DFT results

Calculations on cristobalite-type BAsO4 [I-4] with AM05 yield an atomic volume of 11.4 Å³ per atom. In the lab, BAsO4 (I-4) shows a volume of 11.26 Å³/atom (diffraction).
Calculations on orthorhombic W2TiVO8 [Pmmm, No. 47] (shear strain of +1.8% between the [010] and [001] directions) with PBE yield a mean nearest-neighbor separation of 1.981 Å, a min. V–1NN distance of 1.987 Å and a largest V–ligand distance in the first coordination shell of 1.994 Å.
Calculations on monoclinic Sn3CdO4 [Cm, No. 8] (lattice fixed to that of Sn3GeO4) with r2SCAN0 yield a computed band-gap energy of 1.76 eV.
Calculations on tetragonal BaCu2As2 [I4/mmm, No. 139] with PBE yield an atomic volume of 21.0 Å³ per atom.
With PBE, we obtain for rhombohedral BaAl2ZrO6 [R32, No. 155] an atomic volume of 11.2 Å³ per atom.
Calculations on trigonal Cr5FeSe3Te3 [P3m1, No. 156] with PBEsol yield an atomic volume of 18.4 Å³ per atom.
With EAM (force field), we obtain for orthorhombic FePtPdNi [Pmmm, No. 47] ((001)-plane biaxial strain: -3.6%) an atomic volume of 12.5 Å³ per atom.
With PBE, we obtain for rock-salt SnSe [Fm-3m, No. 225] (remark: doubtful: it includes the strain energy of another functional's geometry) a formation energy from the elements of -0.43 eV atom⁻¹. When SnSe (Pnma) is measured, the formation enthalpy is -21.5 kcal/mol (298 K).
Calculations on a freestanding sheet of ZrSSe with PBE yield an electron affinity χ of 5.16 eV.
Calculations on cubic AlGe2TaO6 [Fm-3m, No. 225] (at 2.5 GPa) with LDA yield a m_e* of 0.27 m_0.
Calculations on Ni [Fm-3m] with PET-OMat-S (machine-learned potential) yield a B_0 of 207 GPa. As measured, it has a bulk modulus of 188 GPa (fcc, 0 K).
Calculations on tetragonal W2SiC [P4/mmm, No. 123] with PET-OMAD-S (machine-learned potential) yield a VRH shear modulus G of 58.69 GPa, a modulus of elasticity (Hill average) of 163.8 GPa, a single-crystal elastic constant C11 of 337.0 GPa, a single-crystal elastic constant C12 of 309.0 GPa, a single-crystal elastic constant C13 of 139.3 GPa and a single-crystal elastic constant C33 of 497.7 GPa.
Calculations on trigonal Pb3SSeTe [P3m1, No. 156] with SevenNet-l3i5 (machine-learned potential) yield a B_0 of 44 GPa.
With PBEsol, we obtain for tetragonal Sn2Si3Ge5 [I-4m2, No. 119] ((100)-plane biaxial strain: +1.5%) a cell parameter along the c axis of 29.25 Å, a crystal density of 4.661 g/cc, a mean nearest-neighbor separation of 2.491 Å, a min. Sn–1NN distance of 2.606 Å, a largest Sn–ligand distance in the first coordination shell of 2.622 Å and an ε_zz (z normal to the (100) plane) of -1.011 %.
Calculations on 4H-Ge ((0001)-plane biaxial strain: +0.75%) with PBE yield a lowest optical phonon frequency at Γ (imaginary shown as negative) of 46.96 cm-1.
Calculations on a freestanding sheet of InGaSe2 (-1% uniaxial strain along the shortest lattice vector) with HSE06@PBE yield a computed direct gap E_g,dir of 2.494 eV.
Calculations on hexagonal WMoTe4 [P-6m2, No. 187] ((0001)-plane biaxial strain: +1%) with optB88-vdW yield a lowest optical phonon frequency at Γ (imaginary shown as negative) of 19.64 cm-1.
With LDA, we obtain for wurtzite ZnTe [P63mc] a computed band-gap energy of 1.33 eV. Experiment gives ZnTe (P63mc) a band gap of 2.3 eV (nanostructure, micro-photoluminescence of single nanowires at room temperature).
Calculations on monoclinic Mn3Fe4Co [C2/m, No. 12] with MEAM (force field) yield a lowest optical phonon frequency at Γ (imaginary shown as negative) of 21.44 cm-1.
Calculations on monoclinic TiSi2O6 [C2, No. 5] with HSE06 yield a computed band-gap energy of 5.91 eV.
With PBE, we obtain for tetragonal Y2AgGa [P4/mmm, No. 123] (at 6 GPa) an atomic volume of 21.9 Å³ per atom.
Calculations on rhombohedral Mo6NiSe8 [R-3, No. 148] with MACE-MPA-0 (machine-learned potential) yield an atomic volume of 20.3 Å³ per atom.
Calculations on tetragonal MgSnP2 [I-42d, No. 122] with optB86b-vdW (remark: doubtful: it includes the strain energy of another functional's geometry) yield a formation energy from the elements of -0.33 eV atom⁻¹.
With rev-vdW-DF2, we obtain for cubic MnS2 [Fd-3m, No. 227] an atomic volume of 17.4 Å³ per atom. Experiment gives MnS2 (Pa-3) a volume of 18.76 Å³/atom (diffraction).
With SevenNet-l3i5 (machine-learned potential), we obtain for bcc In (ε_[111] = +1%, uniaxial) a strain-induced change in total energy of -0.015 meV atom⁻¹ and a σ_uniaxial (tensile > 0) of -0.015 GPa.
Calculations on rock-salt ZrC [Fm-3m, No. 225] with CHGNet 0.3.0 (machine-learned potential) yield an atomic volume of 13.1 Å³ per atom. As measured, it has a volume of 12.98 Å³/atom (298 K, diffraction).
With PBEsol, we obtain for tetragonal Ba2SrCaTi4O12 [I4/mmm, No. 139] (-3% equibiaxial strain in (110), other strain components zero) a mean nearest-neighbor separation of 2.065 Å, a min. Ca–1NN distance of 2.605 Å and a largest Ca–ligand distance in the first coordination shell of 2.936 Å.
Calculations on rhombohedral Al4P3As [R3m, No. 160] (uniaxial ε_[1-100] = -3%, ε_⊥ = 0) with r2SCAN+D3(BJ) yield a computed direct gap E_g,dir of 2.466 eV.
With MACE-MPA-0+D3(BJ) (machine-learned potential), we obtain for orthorhombic Ti2N2ClBr [Pmm2, No. 25] ((001)-plane biaxial strain: -1.5%) (remark: without LO-TO splitting) a highest-frequency Γ mode without LO–TO splitting of 629 cm-1.
With PBE+D3(BJ), we obtain for Mo2SeTe3 [P3m1] (-0.75% biaxial strain in the (0001) plane) an ε_zz (z normal to the (0001) plane) of 0.343 %.
Calculations on cubic ZnTiIr2 [Fm-3m, No. 225] ((111)-plane biaxial strain: -2.4%) with r²SCAN yield an atomic volume of 13.6 Å³ per atom.
With PBE, we obtain for trigonal GaAl2As3 [P3m1, No. 156] a crystal density of 4.083 g/cc, a mean nearest-neighbor separation of 2.482 Å, a lattice parameter a of 4.048 Å, a cell parameter along the c axis of 19.98 Å and a mean distance between the arsenic site and the 4 closest atoms of 2.485 Å.